Calculated properties

Compound & Space group & Case & Functional & κ$_{ph}$ ∥ c (300 K, BTE, r2SCAN) [W/m·K] & measured \\
\hline
bismuth sesquioxide (Bi$_{2}$O$_{3}$) & Pbcn & temperature: 300 & r²SCAN & 2.98 & - \\
ordered Hg$_{0.5}$Cd$_{0.5}$Te$_{0.25}$Se$_{0.75}$ & C2 & temperature: 300 & r2SCAN+rVV10 & 0.45 & - \\
Ca$_{5}$Sn$_{2}$As$_{6}$ & Pbam & temperature: 300 & r²SCAN & 2.04 & - \\
SrIr$_{2}$As$_{2}$ & P3$_{2}$21 & temperature: 300 & r2SCAN+rVV10 & 4.13 & - \\
Na$_{2}$AgSb & Cmcm & temperature: 300 & r2SCAN+rVV10 & 1.87 & - \\
KTaO3 & Pm-3m & temperature: 300 & r²SCAN & 9.43 & thermal conductivity = 13.1 W/(m K) (300 K) \\
Rb2HfTe3 & P21/c & temperature: 300 & r2SCAN+rVV10 & 0.58 & - \\